[TM] In2Sb2S3Te3 (R-3m, No. 166), with the lattice vectors of Bi2Sb2S3Te3 (remark: doubtful): density of states within about 0.2 eV of the Fermi energy = 0.301 states/eV per atom
[optPBE-vdW] Ti3Si4 (I4/mmm): density of states within about 0.2 eV of the Fermi energy = 0.975 states/eV per atom
[PET-MAD-S 1.6 (machine-learned potential)] ZrMoC2 (P6_3/mmc, No. 194): enthalpy of formation = -0.59 eV/atom
[DFT-PBEsol] NaGaSe2O8 (C2/m, No. 12): direction-averaged hole mass mh (harmonic mean) = 1.968 m0, G_Hill = 27.31 GPa, Hill-averaged Young's modulus = 65.97 GPa, Poisson's ratio νH in the Hill approximation = 0.208, longitudinal sound speed in the polycrystalline material = 4.329 km/s
[LC-ωPBE] 6H-SiC (P6_3mc, No. 186), under biaxial strain of -0.5% in the (10-10) plane: computed energy band gap = 7.81 eV [experimental value: unstrained SiC (6H, P63mc): band gap 3.02 eV]
[MEAM (force field)] L12 TiPd3, uniaxially strained by -1.5% along [111]: V/N = 14.8 A^3/atom [experimental value: unstrained TiPd3 (Pm-3m): volume 13.94 Å³/atom (diffraction)]
[AM05] SrPtO3 (Imma), -2% biaxial strain in the (100) plane (remark: doubtful: the gap is so narrow that the bands may be crossed or inverted): computed direct band gap = 0.167 eV
[DFT-PBEsol] KLu2NbO6 (R3): V/N = 13.9 A^3/atom
[r2SCAN-L] Pb6CdSe7 (I4/mmm, No. 139): computed direct band gap = 0.829 eV
[LDA (VWN)] LaScO3 (P-6m2, No. 187): CBM effective mass = 0.53 m0
[DFT (r2SCAN)] ordered SnS0.25Te0.75 (R-3m, No. 166): lowest q = 0 optical phonon frequency ν_opt (minus sign if imaginary) = -68.62 cm⁻¹
[DFT-PBEsol] MgCdZn2S4 (Amm2, No. 38): lowest q = 0 optical phonon frequency ν_opt (minus sign if imaginary) = 53.98 cm⁻¹, mean electronic dielectric constant ε∞ = 5.629, polarization-averaged long-wavelength refractive index = 2.373
[DFT-PBEsol] ZrFeNiSi2 (I-4m2, No. 119): V/N = 13.3 A^3/atom
[PET-OMat-S+D3(BJ) (machine-learned potential)] Ba2Ca2IBr7 (Cm): V/N = 38.3 A^3/atom
[hybrid DFT (HSE06)] B5N3As2 (Amm2, No. 38): computed energy band gap = 0.00 eV
[DFT (r2SCAN)] CsKPdCl4 (Pmmm), +1.5% biaxial strain in the (001) plane (remark: without LO-TO splitting): top zone-centre optical mode = 318 cm⁻¹